Computed values

| compound | symmetry | case | functional | result | experiment |
|---|---|---|---|---|---|
| CrSI | Pmmn, no. 59 | - | r²SCAN+rVV10 | density 4.56 g/cm³; energy above competing phases 11 meV/atom; cohesive energy 3.62 eV/atom | - |
| Sc3Ge7 | Cmmm, no. 65 | - | r²SCAN with the coupling to phonons | Sommerfeld coefficient γ in r2SCAN, with any correction for spin-orbit coupling 11.16 mJ/(mol K²) | - |
| Sr3Cr2O7 | I4/mmm, no. 139 | - | r²SCAN+U | volume 12.2 Å³ per atom | - |
| InGeSe3 | P-31m, no. 162 | temperature: 600, bands: hse06, doping: 19 | Boltzmann transport at a constant relaxation time (r²SCAN's bands fitted to HSE06's, with spin-orbit coupling) | Seebeck coefficient with 10¹⁹ holes per cm³ at 600 K from the bands alone 476 μV/K; conductivity mass with 10¹⁹ holes per cm³ at 600 K 0.90 mₑ; complexity factor with 10¹⁹ holes per cm³ at 600 K 3.4; peak power factor with holes at 600 K for 10 fs 32.9 μW/(cm K²); peak power factor with holes at 600 K for 10 fs along the best axis 45.9 μW/(cm K²); ratio of the best axis's peak power factor with holes at 600 K to the worst axis's at that doping 1.8 | - |
| IrTe2 | P-3m1, no. 164 | - | r²SCAN+D4 | magnetic moment 0.00 μB per atom | - |
| MgMn2SnO6 | R3, no. 146 | - | r²SCAN | shear modulus 78 GPa; Young's modulus 203 GPa | - |
| K2CuTaSe4 | Fddd, no. 70 | - | r²SCAN | volume 29.6 Å³ per atom | volume 28.92 Å³/atom (293 K, diffraction) |
| Ba2SrY2Cu2PtO10 | C2/m, no. 12 | - | r²SCAN+U | free path beyond which half of the heat is carried at 300 K by the Boltzmann equation in r2SCAN+U 23.7 nm; share of the heat-carrying phonons' scattering that is by four-phonon collisions at 300 K by the Boltzmann equation in r2SCAN+U 7.4 %; share of the lattice thermal conductivity in r2SCAN+U at 300 K that is left in grains of 50 nm 65.1 % | - |